Computed values

Within r²SCAN, Rb₂CuNi₃F₁₂ (space group R-3m) is found to have a magnetic moment of 0.17 μB/atom.
Within rVV10, GeBi2S2Te2 (space group R3m) is found to have a density of 6.623 g/cm³, a mean distance to the nearest neighbour of 2.894 Å, a lattice constant a of 4.204 Å, a lattice constant c of 39.80 Å and a mean distance from the Bi site to its first shell of neighbours of 3.136 Å.
Pd₂InAs (space group Pmn2₁) was studied in GGA-PBEsol, where its formation energy equals -0.46 eV/atom.
Within GGA-PBE, delafossite silver nickelate (space group R-3m) (uniaxially strained by -1.6% along [11-20]) is found to have a volume of 11.7 Å³/atom. As measured, unstrained AgNiO2 (R-3m) has a volume of 11.45 Å³/atom (diffraction).
Cd₃Zn₂S₃Se₂ (space group Cm) (uniaxially strained by +1.5% along [001]) was studied in GGA-PBEsol, where its hole mass (harmonic mean over directions) equals 0.247 m_e, its energy relative to the unstrained cell equals 1.229 meV/atom and its uniaxial stress, positive in tension equals 1.235 GPa.
Within LDA, MgIn (space group Pm-3m) is found to have a volume of 21.8 Å³/atom. Experimentally, MgIn (P4/mmm) has a volume of 23.03 Å³/atom (diffraction).
Y₃In₂Al₂GaN₈ (space group Cm) (uniaxially strained by +1.2% along [100]) was studied in GGA-PBEsol, where its volume equals 12.0 Å³/atom.
Within LDA, SnGeS₂ (space group P4/mmm) (remark: doubtful) is found to have an elastic constant C44 of 21.05 GPa, a Poisson's ratio (Hill average) of 0.278, a longitudinal speed of sound in a polycrystal of 4.846 km/s, a transverse speed of sound in a polycrystal of 2.689 km/s and an elastic Debye temperature of 322.7 K.
Within PET-OMat-S (machine-learned potential), a two-dimensional structure of CrOBr (chromium oxybromide) (in-plane ε_xx = ε_yy = -3%) is found to have an energy relative to the unstrained cell of 21.39 meV/atom and a mean in-plane stress, positive in tension of -5.508 N/m.
Hf₂NbTi₃C₆ (space group C2/m) (-2.4% equibiaxial strain in (001)) was studied in MACE-MPA-0 (machine-learned potential), where its energy relative to the unstrained cell equals 26.50 meV/atom and its mean in-plane stress, positive in tension equals -16.57 GPa.
Within GFN1-xTB (tight binding), GaB₃P₄ (space group P-43m) is found to have a bulk modulus of 124 GPa.
Within r2SCAN+rVV10, ZrPbS (space group P4/nmm) ((001) in-plane biaxial strain of -4.5%, no out-of-plane cell relaxation) is found to have a density of states at the Fermi level of 0.351 states/eV per atom.